Formula; Symmetry; System; Theory; Remark; Atomic volume [Å3/atom]; observed
NbTi3Si2Ge2; Pmmm; -; LDA; -; 14.9; -
TlGaSb2; P-4m2; -; r2SCAN; -; 32.9; -
monoclinic In2B3As2Sb3; Cm; -; PBEsol; -; 20.3; -
orthorhombic HfTaN; Pmn2_1; Pmn21-type order, 42% pairs of dissimilar atoms; MACE-MPA-0 (machine-learned potential); -; 14.4; -
W2CuAl5; P4/mmm; +1.6% biaxial strain in the (110) plane; PET-MAD-S 1.6 (machine-learned potential); -; 14.9; -
Na4AgTl3; P-4m2; -; PBE; -; 26.3; -
AgCu2Ga; P4/mmm; +3% biaxial strain in the (001) plane; MACE-MPA-0 (machine-learned potential); doubtful: it relaxed to a cell whose proportions differ from the given one's by over 8%; 14.6; -
wurtzite LiBr; P6_3mc; -; PBE; -; 25.6; LiBr (Fm-3m): volume 20.81 Å³/atom (diffraction)
trigonal Nb3ReS4Se4; P3m1; -2% equibiaxial strain in (0001); PBE+D3(BJ); -; 18.8; -
monoclinic Cd4S3Te; Cm; at 4 GPa; PBEsol; doubtful: it relaxed to a cell whose proportions differ from the given one's by over 8%; 24.4; -
TaPtTe4; C2/m; -; PBE+D3(BJ); -; 26.1; -
pyrite-type PdS2; Pa-3; -; LDA; -; 16.3; PdS2 (Pbca): volume 18.99 Å³/atom (diffraction)
Sr2TiPbO6; P4/mmm; -; PBE; -; 14.0; -
NbWTi2O8; P2/m; +1% biaxial strain in the (010) plane; PBEsol; -; 11.0; -
cubic Nb2CN; Fd-3m; -; PBE; -; 11.1; -
orthorhombic TaMn3Zn4; Cmmm; -; PBEsol; -; 13.5; -
Ag; -; -; PET-OMat-S (machine-learned potential); -; 17.9; volume 17.06 Å³/atom (diffraction)
trigonal CuAl5; P-3m1; -; PBE; -; 15.7; -
hexagonal HfZrN2; P-6m2; -0.8% equibiaxial strain in (0001); PET-OMat-S (machine-learned potential); -; 11.8; -
monoclinic MnGaSe2Cl; P2/m; -; LDA; not the ground state; 21.1; -
Ruddlesden-Popper Sr2SnO4; I4/mmm; +1% biaxial strain in the (001) plane; CHGNet 0.3.0 (machine-learned potential); -; 15.6; -
rhombohedral In3Ga2P4As; R3m; at 2 GPa; PBEsol; -; 23.1; -
SnSi3O8; C2; +3% biaxial strain in the (001) plane; MACE-MPA-0 (machine-learned potential); -; 17.6; -
AlB2-type TiB2; P6/mmm; -; r2SCAN; -; 8.5; volume 8.59 Å³/atom (diffraction)